Simulation summary

Formula; Space group; Case; Functional; Result; lab value
Tl2AsF5; I4mm; -; HSE06 hybrid DFT; ΔEf -1.97 eV/atom; -
FeS; #194; -; PBEsol+DMFT; "largest long-lived d-shell local moment in the paramagnetic state 0.481 μ_B; max. instantaneous d moment 1.723 μ_B; quasiparticle mass enhancement 1.626"; -
Hf3Sc5In; #44; -; DFT-LDA; electronic density of states near the Fermi level (within about 0.4 eV) 1.456 states/eV per atom; -
YAlO2S; #99; -; HSE06 hybrid DFT; theoretical electronic band gap 4.67 eV; -
ScBrI2; C2/m; at 3 GPa; HSE06+D3; "distance from scandium to the furthest atom in its first coordination sphere 2.834 Å; volumetric change -13.77 %"; -
InAl2N3; #164; +2% uniaxial deformation along [1-100]; PET-OMat-S (machine-learned potential); "strain energy 4.027 meV per atom; uniaxial stress (+ tensile, − compressive) 6.440 GPa"; -
K4CaSnSe2Te2; #6; -; r²SCAN+rVV10+SOC; directionally averaged hole effective mass (harmonic mean) 1.419 m_0; -
Hg5MgS4Te2; #156; -; r2SCAN meta-GGA; B0 50 GPa; -
Sc3SeS2; #63; -; SevenNet-l3i5 (machine-learned potential); B0 95 GPa; -
BiNbO4; #36; -; AM05; theoretical direct gap Eg,dir 2.613 eV; BiNbO4 (P-1): optical gap = 3.36 eV (at an unstated temperature, by diffuse reflectance, on a polycrystal)
CuZnScSe3; #8; cell parameters taken from CuZnGaSe3; r2SCAN meta-GGA; "⟨dNN⟩ 2.390 Å; average nearest-neighbor distance at the 4-coordinate Sc site 2.531 Å"; -
Au2Sc2SeS3; #8; -; DFT-LDA; electron band mass 1.05 m_0; -